{"formula": "CdI2-type manganese(II) iodide", "observed": "ordered moment = 4.6 μB (trigonal, for Mn, 1.3 K)", "xc": "WC", "remark": "not the ground state", "maximum site-projected spin moment [μB]": 4.478}
{"formula": "tetragonal cobalt nickel silicide CoNiSi4 (101)", "sg": "P4/mmm", "case": "9.2 Å film", "xc": "WC", "work function [eV]": 5.02}
{"formula": "rhombohedral zinc hafnium oxide ZnHfO3", "sg": "R3c", "xc": "MACE-MPA-0+D3(BJ) (machine-learned potential)", "formation energy [eV atom⁻¹]": -2.84}
{"formula": "monoclinic ordered Ge0.375Si0.625", "sg": "Cm", "case": "neutral germanium vacancy defect (Vac_Ge) (site 3 of 3), 32-atom cell, Ge-rich", "xc": "PBE", "formation energy E_f [eV]": 3.42}
{"formula": "Heusler FeCo2Si (110)", "case": "5.9 Å film", "xc": "PBEsol", "mean nearest-neighbor separation [Å]": 2.365, "film thickness (nucleus to nucleus) [Å]": 4.046, "minimum distance between any two atoms [Å]": 2.317}
{"formula": "Sc5Al2N7", "sg": "C2/m", "case": "neutral Sc vacancy (site 2 of 3), 42-atom cell", "xc": "HSE06", "theoretical width of the largest electronic gap close to E_F [eV]": 1.478, "theoretical highest occupied to lowest unoccupied eigenvalue gap [eV]": 0.000}
{"formula": "orthorhombic tricobalt boride (001)", "sg": "Pnma", "case": "8.7 Å film", "xc": "PBEsol", "mean nearest-neighbor separation [Å]": 1.970, "film thickness (nucleus to nucleus) [Å]": 7.579, "minimum distance between any two atoms [Å]": 1.911}
{"formula": "Ti2CuAl", "sg": "Pmmm", "case": "neutral Ti-on-Al antisite, 32-atom cell", "xc": "PBEsol", "D(E) averaged from about 0.4 eV below to about 0.4 eV above E_F [states/eV per atom]": 0.990}
{"formula": "zinc-blende InP", "sg": "F-43m", "case": "(110) surface, 10.4 Å film", "observed": "ionisation energy = 5.68 eV (single crystal, (110) face, photoelectric threshold)", "xc": "HSE06@PBE", "ionization energy [eV]": 5.57}
{"formula": "aluminum arsenide (110)", "case": "4.0 Å film", "xc": "PBEsol", "surface energy γ [J/m2]": 0.67}
{"formula": "monoclinic ordered GeSe0.75S0.25", "sg": "Pm", "xc": "LDA", "directionally averaged hole effective mass (harmonic mean) [m_0]": 0.528}
{"formula": "tetragonal titanium tantalum niobium carbide TiTaNbC3", "sg": "I4mm", "case": "neutral titanium vacancy defect (Vac_Ti), 30-atom cell", "xc": "PBEsol", "mean outward NN displacement Δr around the defect [Å]": 0.059, "maximum host-atom displacement [Å]": 0.076}
{"formula": "orthorhombic Zn3S2Se", "sg": "Imm2", "xc": "LDA", "theoretical band gap [eV]": 1.77}
{"formula": "triclinic InGaP2N4O2", "sg": "P1", "xc": "PBEsol", "directionally averaged hole effective mass (harmonic mean) [m_0]": 1.789, "mixing energy relative to GaPN2O and InPN2O in the Cm structure [meV atom⁻¹]": -0.808}
{"formula": "orthorhombic Ga2AlAsSb2 (100)", "sg": "Imm2", "case": "8.6 Å film", "xc": "HSE06@PBE", "electron affinity [eV]": 3.95}
{"formula": "tetragonal CuPt intermetallic", "sg": "P4/mmm", "xc": "PBEsol", "cell volume per atom [A^3/atom]": 13.2}
{"formula": "Ti4CSe", "sg": "F222", "xc": "SCAN", "cell volume per atom [A^3/atom]": 16.5}
{"formula": "TiPtSiGe", "sg": "Pmn21", "case": "(100) surface, 5.4 Å film", "xc": "r²SCAN", "D(E) averaged from about 0.2 eV below to about 0.2 eV above E_F [states/eV per atom]": 0.571}
{"formula": "monoclinic Ti6GaAl5 intermetallic", "sg": "C2/m", "case": "(001)-oriented surface, 17.8 Å film", "xc": "PET-MAD-S 1.6 (machine-learned potential)", "surface energy γ [J/m2]": 1.91}
{"formula": "orthorhombic ordered CdS0.5Se0.5", "sg": "Pmn2_1", "xc": "LDA", "G_VRH [GPa]": 17.44, "VRH Young's modulus [GPa]": 47.69, "isotropic Poisson ratio (VRH)": 0.368, "polycrystalline longitudinal elastic wave velocity v_l [km s⁻¹]": 3.935, "isotropic aggregate V_S [km s⁻¹]": 1.800, "Debye temperature from elastic wave velocities [K]": 204.1}
{"formula": "trigonal Ga2Al4PAs5", "sg": "P3m1", "case": "neutral gallium-on-arsenic antisite (Ga_As) (site 4 of 5), 36-atom cell", "xc": "PBEsol", "remark": "doubtful", "total magnetization of the cell [μB]": 0.121, "maximum site-projected spin moment [μB]": 0.017}
{"formula": "rhombohedral PbSnSSe", "sg": "R3m", "xc": "LDA", "theoretical band gap [eV]": 0.16}
{"formula": "trigonal ordered SnS1.5Se0.5", "sg": "P3m1", "case": "substitutional fluorine on the sulfur site (F_S) (site 6 of 6), 1 in 18", "xc": "PBE+D3(BJ)", "remark": "doubtful", "total magnetization of the cell [μB]": 0.243, "maximum site-projected spin moment [μB]": 0.021}
{"formula": "orthorhombic carbon", "sg": "Fmmm", "case": "isolated sheet, 1 layer", "observed": "C (graphene, P63/mmc): work function = 4.31 eV (monolayer, film, 300 K, scanning Kelvin probe microscopy with gold-calibrated tip)", "xc": "rVV10", "work function [eV]": 4.28}
{"formula": "Hf2TiCN2", "sg": "Imm2", "case": "(010) surface, 6.8 Å film", "xc": "LDA", "work function [eV]": 3.00}
{"formula": "trigonal CrMoCN (11-20)", "sg": "P3m1", "case": "4.2 Å film", "xc": "LDA", "remark": "doubtful", "D(E) averaged from about 0.2 eV below to about 0.2 eV above E_F [states/eV per atom]": 0.617}
{"formula": "zirconium disulfide", "case": "neutral sulfur vacancy defect (Vac_S) in a sheet, under -0.75% of biaxial strain in its plane, 36-atom cell", "xc": "PBEsol", "thickness between the outermost atoms [Å]": 3.155, "mean outward NN displacement Δr around the defect [Å]": 0.385, "maximum host-atom displacement [Å]": 0.387}
{"formula": "trigonal Sn3Se2Te", "sg": "P-3m1", "case": "neutral selenium vacancy defect (Vac_Se), 24-atom cell, from the pure elements", "xc": "PBEsol", "formation energy E_f [eV]": 2.20}
{"formula": "rhombohedral cadmium scandium indium oxide CdScInO4 (11-20)", "sg": "R3m", "case": "3.5 Å film", "xc": "HSE06+D3(BJ)", "theoretical band gap [eV]": 3.26}
{"formula": "monoclinic hafnium zirconium titanium nitride Hf2ZrTi2N5", "sg": "C2/m", "case": "substitutional tin on the titanium site (Sn_Ti), 1 in 6", "xc": "r²SCAN", "D(E) averaged from about 0.4 eV below to about 0.4 eV above E_F [states/eV per atom]": 0.330}
{"formula": "NaO3I", "sg": "P213", "observed": "NaO3I (orthorhombic, Pnma): density = 4.277 g/cm³", "xc": "PBEsol", "ρ [g/cm³]": 4.218, "mean nearest-neighbor separation [Å]": 1.949, "lattice constant a [Å]": 6.779, "average distance from I to its 3 nearest neighbors [Å]": 1.833}
{"formula": "pyrite palladium diselenide", "xc": "vdW-DF-cx", "D(E) averaged from about 0.4 eV below to about 0.4 eV above E_F [states/eV per atom]": 0.567}